Sn6As2TeS3 (space group C2/m) by r2SCAN+rVV10 -> atomic volume 25.1 Å^3/atom
Pr2GeI2 (space group P-3m1) by r2SCAN+rVV10 -> atomic volume 36.1 Å^3/atom
Ti3NbFe (space group C2/m) by DFT-r2SCAN -> atomic volume 16.0 Å^3/atom
C6H5BF2O2 (space group P2_1/c) by r2SCAN+rVV10 -> atomic volume 9.6 Å^3/atom [observed: volume 10.03 Å³/atom (100 K, diffraction)]
K3PrTm2Te6 (space group C2/m) by r2SCAN+rVV10 -> atomic volume 35.2 Å^3/atom
Mg3SnBr8 (space group R-3m) by r2SCAN+rVV10 -> atomic volume 28.7 Å^3/atom
Ni5SnB (space group P4/mmm) by DFT-r2SCAN -> atomic volume 11.2 Å^3/atom
K2NiCr2Se6 (space group C2/m) by DFT-r2SCAN -> atomic volume 24.4 Å^3/atom
Nb3MoTe8 (space group Pm) by r2SCAN+rVV10 -> atomic volume 26.9 Å^3/atom
Ta3VB8 (space group P6/mmm) by DFT-r2SCAN -> atomic volume 8.8 Å^3/atom
Ti4Rh2Zn3 (space group C2/m) by DFT-r2SCAN -> atomic volume 15.0 Å^3/atom
Sr2Ca4Bi3F2 (space group I4/mmm) by r2SCAN+rVV10 -> atomic volume 27.8 Å^3/atom
BaTiSi2O7 (space group C2) by DFT-r2SCAN -> atomic volume 12.5 Å^3/atom [observed: BaTiSi2O7 (P-1): volume 13.37 Å³/atom (295 K, diffraction)]
OsSbAs (space group Pmn2_1) by DFT-r2SCAN -> atomic volume 19.3 Å^3/atom
CsRb(ClO3)2 (space group C2/c) by DFT-r2SCAN -> atomic volume 21.2 Å^3/atom
La2Ni3GaGe4 (space group P-4m2) by DFT-r2SCAN -> atomic volume 17.6 Å^3/atom
Ti5Fe4Pt (space group P4/mmm) by DFT-r2SCAN -> atomic volume 13.9 Å^3/atom
Ti2TaNi2Al5 (space group P4/mbm) by DFT-r2SCAN -> atomic volume 14.7 Å^3/atom
LuAgSe2 (space group P-3m1) by DFT-r2SCAN -> atomic volume 23.2 Å^3/atom
C16H14S2 (space group P-1) by r2SCAN+rVV10 -> atomic volume 9.0 Å^3/atom [observed: volume 10.03 Å³/atom (173 K, diffraction)]
Y3Fe7Ga2 (space group R-3m) by DFT-r2SCAN -> atomic volume 16.2 Å^3/atom
Cs2BiGaBr6 (space group I4/m) by r2SCAN+rVV10 -> atomic volume 37.1 Å^3/atom
Zr6AuBi2 (space group P-62m) by DFT-r2SCAN -> atomic volume 23.1 Å^3/atom
LiMgSeI (space group R3m) by r2SCAN+rVV10 -> atomic volume 28.4 Å^3/atom